{"formula": "Al2Au", "sg": "I4/mcm", "xc": "PBEsol", "average DOS within approximately ±0.4 eV of the Fermi level [states/eV per atom]": 0.336}
{"formula": "C15 ScNi₂", "case": "copper-for-nickel substitution, 1 in 16", "xc": "PBEsol", "average DOS within approximately ±0.4 eV of the Fermi level [states/eV per atom]": 0.765}
{"formula": "MoSi2-type Ti₂Zn", "xc": "PBE", "average DOS within approximately ±0.4 eV of the Fermi level [states/eV per atom]": 0.919}
{"formula": "RuCo2NiSi8", "sg": "Cmmm", "xc": "r²SCAN", "average DOS within approximately ±0.4 eV of the Fermi level [states/eV per atom]": 0.306}
{"formula": "orthorhombic CoNi₃Si₄", "sg": "Pmn2₁, no. 31", "xc": "LDA", "average DOS within approximately ±0.4 eV of the Fermi level [states/eV per atom]": 0.289}
{"formula": "ZrTi2N3", "sg": "P-3m1", "case": "neutral Ti-on-Zr antisite, 24-atom cell", "xc": "PBE", "average DOS within approximately ±0.4 eV of the Fermi level [states/eV per atom]": 0.415}
{"formula": "trigonal NbW₃SSe₇", "sg": "P3m1, no. 156", "xc": "GFN1-xTB (tight binding)", "average DOS within approximately ±0.4 eV of the Fermi level [states/eV per atom]": 0.297}
{"formula": "orthorhombic TiTaC", "sg": "Imma, no. 74", "xc": "PBEsol", "average DOS within approximately ±0.4 eV of the Fermi level [states/eV per atom]": 0.625, "modulus of rigidity (Hill average) [GPa]": 48.41, "E_Hill [GPa]": 134.3}
{"formula": "tetragonal MgHg₂", "sg": "I4/mmm, no. 139", "xc": "PBE", "average DOS within approximately ±0.4 eV of the Fermi level [states/eV per atom]": 0.340}
{"formula": "Rh", "experiment": "plasma energy 4.16 eV (from infrared Drude fit, optical); Rh (Fm-3m): product of resistivity and mean free path 4.5 10⁻¹⁶ Ω m² (film, by Fuchs' model, Fuchs-Sondheimer fit of resistivity against thickness)", "xc": "LDA", "average DOS within approximately ±0.4 eV of the Fermi level [states/eV per atom]": 1.352, "isotropically averaged Drude plasma energy [eV]": 10.25, "directionally averaged resistivity–mean free path product [10⁻¹⁶ Ω m²]": 3.204}
{"formula": "Sn2Si3C4Ge", "sg": "Cm", "case": "N substituting for C (site 4 of 4), 1 in 12", "xc": "r²SCAN", "average DOS within approximately ±0.4 eV of the Fermi level [states/eV per atom]": 0.147}
{"formula": "rhombohedral Mo₆SnS₈", "sg": "R-3, no. 148", "case": "selenium-for-sulfur substitution (3-fold site), 12.5% Se", "xc": "LDA", "remark": "doubtful", "average DOS within approximately ±0.4 eV of the Fermi level [states/eV per atom]": 0.473}